First-principles data

According to PET-OMAD-S (machine-learned potential), K6ZnCdH10 (I-42m) has a formation energy per atom of -0.2 eV atom⁻¹.

According to r2SCAN+D3(BJ)-ATM, a 2D sheet of Sn₄GeSe₁₀ (C2/m, No. 12) (thickness 1 layer) has a formation energy per atom of -0.3 eV atom⁻¹.

At the PET-OMAD-S (machine-learned potential) level, Al5Ga3P4As4 (Cm) shows a formation energy per atom of -0.2 eV atom⁻¹.

At the SevenNet-0 (machine-learned potential) level, cobalt hafnium titanium silicide (Co₆HfTi₂Si₆) (Fmmm, No. 69) shows a formation energy per atom of -0.7 eV atom⁻¹.

According to DFT-r2SCAN, Mg₂Co₄As₃P (Amm2, No. 38) (remark: doubtful) has a formation energy per atom of -0.3 eV atom⁻¹.

Experimentally, TiAl3 (I4/mmm) has a formation enthalpy of -147.7 kJ/mol (298 K, direct reaction calorimetry). At the OFR2 level, L12 TiAl₃ (Pm3̄m, No. 221) shows a formation energy per atom of -0.4 eV atom⁻¹.

According to DFT-PBEsol, Hg₂Zn₂SeTe₃ (P3m1, No. 156) has a formation energy per atom of -0.3 eV atom⁻¹.

At the SevenNet-l3i5 (machine-learned potential) level, hafnium titanium chromium nitride (Hf₂Ti₂CrN₄) (Cm, No. 8) shows a formation energy per atom of -1.4 eV atom⁻¹.

At the PET-MAD-S 1.6 (machine-learned potential) level, CrSi2-type TaGe₂ shows a formation energy per atom of -0.2 eV atom⁻¹.

At the DFT-PBEsol level, the Hf-Zr-Au-In compound HfZr₇Au₈In₄ (Amm2, No. 38) shows a formation energy per atom of -0.6 eV atom⁻¹.

According to DFT-r2SCAN, MgCd₃STe₃ (R3m, No. 160) has a formation energy per atom of -0.7 eV atom⁻¹.

According to DFT (LDA), lanthanum indium antimonide (La₆In₂Sb) (P6̄2m, No. 189) (remark: doubtful: it includes the strain energy of another functional's geometry) has a formation energy per atom of -0.5 eV atom⁻¹.